Calculated properties

formula	symmetry	system	method	remark	result	measured
orthorhombic Pt₃Ti₃GeSi₂	Imm2, no. 44	-	HLE17	-	theoretical minimum direct band gap 1.002 eV	-
Ga2TeSe	Ima2	+1.5% biaxial strain in the (001) plane	rMS-RPBEl	-	theoretical minimum direct band gap 0.393 eV	GaTe0.5Se0.5 (alloy, monoclinic, C2/m): band gap = 1.8 eV (nanostructure, photoluminescence)
wurtzite ZnSe	P63mc	-0.75% uniaxial strain along [1-100]	GW (G0W0@HSE06)	-	theoretical minimum direct band gap 2.865 eV	unstrained ZnSe (wurtzite, P63mc): band gap = 2.8 eV (0 K, direct)
triclinic C₅H₄P₂O₃Se₂	P1̄, no. 2	at 2 GPa	evGW0@PBEsol	-	theoretical minimum direct band gap 3.196 eV	-
orthorhombic zirconium silicate (ZrSiO₄)	Cmmm, no. 65	-	HSE	-	theoretical minimum direct band gap 3.033 eV	-
tetragonal HgBeSiSe₄	I4̄, no. 82	on the lattice of BeHgGeSe4	revM11	-	theoretical minimum direct band gap 6.397 eV	-
triclinic C₁₆H₈N₂	P1̄, no. 2	at 2 GPa	TPSS	-	theoretical minimum direct band gap 1.470 eV	-
monoclinic C₆H₆N₂O₄S	Cc, no. 9	at 3 GPa	M06-HF	-	theoretical minimum direct band gap 9.118 eV	-
orthorhombic perovskite SZO	Pnma, no. 62	+3% biaxial strain in the (100) plane, other dimensions held	PBE0	-	theoretical minimum direct band gap 5.809 eV	-
orthorhombic HfBi₂Cu₂O₄SeS	Cmcm, no. 63	-	HSE	-	theoretical minimum direct band gap 1.718 eV	-
monoclinic Ga₄In₂Te₅Se	Cm, no. 8	+3% biaxial strain in the (010) plane	HSE06+D3	-	theoretical minimum direct band gap 1.605 eV; total energy per atom referenced to zero strain 6.514 meV atom⁻¹; direction-averaged in-plane stress σip (positive for tension) 1.077 GPa	-
monoclinic LiH₄PCO₃	P2₁/c, no. 14	+1.2% uniaxial strain along [010]	HSE06+D3(BJ)	-	theoretical minimum direct band gap 7.782 eV	-
tetragonal CClN	I4mm, no. 107	-	LDA	-	theoretical minimum direct band gap 5.572 eV	-
monoclinic CuAuK₂Te₂	C2/m, no. 12	-	HSE	-	theoretical minimum direct band gap 2.302 eV	-
tetragonal dipotassium oxide (K₂O)	P4₂/mnm, no. 136	-	r²SCAN	-	theoretical minimum direct band gap 0.975 eV	-
triclinic C₈H₁₄O₆S₂	P1̄, no. 2	-	B3LYP+SOC	-	theoretical minimum direct band gap 6.482 eV	-
monoclinic Cu₂B₂S₃Se	Pc, no. 7	-3% uniaxial strain along [100]	r²SCAN	-	theoretical minimum direct band gap 1.653 eV	-
Gd2S3-type scandia	-	-	GW (G0W0@r²SCAN)	-	theoretical minimum direct band gap 4.290 eV	Sc2O3 (Ia-3): optical gap = 5.65 eV (polycrystal, Tauc analysis of the UV absorption edge)
LuLiO2	P63/mmc	-	GGA-PBEsol	-	theoretical minimum direct band gap 2.714 eV	-
BaF2	P4/nmm	-1.5% uniaxial strain along [110]	PBEsol+D3	doubtful: the pseudopotential, basis or grid may have caused an error	theoretical minimum direct band gap 6.537 eV	unstrained BaF2 (Fm-3m): smallest direct gap = 11.0 eV (far-UV reflectance)
cubic neon (Ne)	Fm3̄m, no. 225	-	LDA	-	theoretical minimum direct band gap 11.53 eV	Ne (Fm-3m): band gap = 21.58 eV (at an unstated temperature, by optical transmission, on a film)
orthorhombic Pb₄SSe₂Te	F222, no. 22	+1.5% biaxial strain in the (110) plane	HSE	-	theoretical minimum direct band gap 0.549 eV; total energy per atom referenced to zero strain 3.854 meV atom⁻¹; direction-averaged in-plane stress σip (positive for tension) 1.346 GPa	-
triclinic Al₄Se₄BrClI₂	P1, no. 1	-	LAK	-	theoretical minimum direct band gap 2.586 eV	-
rhombohedral GaAl₆P₄As₃	R3m, no. 160	+1.6% biaxial strain in the (0001) plane	WC	-	theoretical minimum direct band gap 1.594 eV	-
LiBaSr3B3N6	R-3m	-	LAK	-	theoretical minimum direct band gap 3.642 eV	-
hexagonal CdCaPH	P6₃mc, no. 186	+2% biaxial strain in the (0001) plane	HSE	-	theoretical minimum direct band gap 1.979 eV; total energy per atom referenced to zero strain 5.235 meV atom⁻¹; direction-averaged in-plane stress σip (positive for tension) 2.218 GPa	-
RbKCdO2	I4mm	+3% biaxial strain in the (001) plane	revTPSS	-	theoretical minimum direct band gap 1.794 eV	-
tetragonal Fr₂AsOF₅	I4mm, no. 107	-0.8% uniaxial strain along [110]	r²SCAN	-	theoretical minimum direct band gap 4.082 eV	-
triclinic C₅₀H₄₈N₆Se₂	P1̄, no. 2	-	rVV10	-	theoretical minimum direct band gap 0.940 eV	-
CsBrF6	R-3m	-	r²SCAN	-	theoretical minimum direct band gap 4.262 eV	-
trigonal B₃P₂As	P3m1, no. 156	-	GFN1-xTB (tight binding)	-	theoretical minimum direct band gap 2.962 eV	-
TiO2	P63/mmc	at 2 GPa	r²SCANh	-	theoretical minimum direct band gap 4.739 eV	TiO2 (anatase, I41/amd) at ambient pressure: smallest direct gap = 3.98 eV (experiment quoted from earlier work)